| Formula | Space group | System | Theory | Volume [Å³/atom] | observed |
|---|---|---|---|---|---|
| GaAlN2 | P4/mmm | -1% uniaxial strain along [001] | PET-OMAD-S (machine-learned potential) | 8.8 | - |
| Ta₂W₃CN₄ | P-6m2 | +1% (11-20) biaxial strain | PBEsol | 10.6 | - |
| zirconium(III) nitride | P6₃/mmc | -1% (0001) biaxial strain | CHGNet 0.3.0 (machine-learned potential) | 12.1 | unstrained ZrN (Fm-3m): volume 11.99 Å³/atom (diffraction) |
| Ni6GeSi | P4/mmm | - | PBE | 11.1 | - |
| PtCo₃SnS₂ | R-3m | uniaxial strain ∥ [0001]: +0.8% | PBEsol | 14.5 | - |
| Re₄Co₃B₄ | P4/mbm | - | PBE | 10.2 | - |
| Ga2Al3As4Sb | R3m | +1.2% biaxial strain in the (10-10) plane | PET-OMat-S (machine-learned potential) | 25.4 | - |
| MgSnO₂ | P4mm | - | PBE+D3(BJ) | 17.1 | - |
| Hf₂ZrTiO₈ | P-4m2 | - | MACE-MPA-0 (machine-learned potential) | 11.1 | - |
| KLi₂AuO₂ | I4mm | uniaxial strain ∥ [110]: +1.5% | PBE | 15.1 | - |
| SrPSe₃ | P2₁/c | -1.5% (001) biaxial strain | PBE | 27.4 | unstrained SrPSe3 (P21/c): volume 26.68 Å³/atom (diffraction) |
| Pb₂InVO₆ | Pmm2 | - | rev-vdW-DF2 | 14.7 | - |
| C14 Laves phase MgZn₂ | - | - | PBE | 16.8 | volume 16.23 Å³/atom (diffraction) |
| magnesium difluoride | Imma | - | PBEsol | 18.1 | MgF2 (P42/mnm): volume 10.73 Å³/atom (diffraction) |
| Ga₂SiO₅ | Pnnm | +0.5% (010) biaxial strain | SevenNet-l3i5+D3(BJ) (machine-learned potential) | 11.9 | - |
| zirconium(IV) oxide | P4₂/nmc | uniaxial strain ∥ [001]: -1.2% | MACE-MPA-0 (machine-learned potential) | 11.7 | unstrained ZrO2 (P42/nmc): volume 11.13 Å³/atom (diffraction) |
| NaAg₃S₂ | Fd-3m | - | MACE-MPA-0 (machine-learned potential) | 20.3 | volume 19.66 Å³/atom (diffraction) |
| RuPtNi2Al4 | R-3m | - | PBE | 13.2 | - |
| Hf₂ZrNbO₈ | Pmm2 | -1.2% (010) biaxial strain | PBE | 11.0 | - |
| TiTaSi₄ | F222 | - | MACE-MPA-0 (machine-learned potential) | 14.4 | - |
| HfTa2Nb2N5 | I4mm | +1.5% biaxial strain in the (001) plane | PBEsol | 10.9 | - |
| ZrSi2N4 | Pm | -2% uniaxial strain along [100] | GFN1-xTB (tight binding) | 12.5 | - |
| CaAg | Cmcm | - | PBE+D3(BJ) | 25.7 | volume 27.22 Å³/atom (diffraction) |
| cubic sodium tungsten bronze (NaWO₃) | - | - | PBE | 11.8 | volume 11.41 Å³/atom (diffraction) |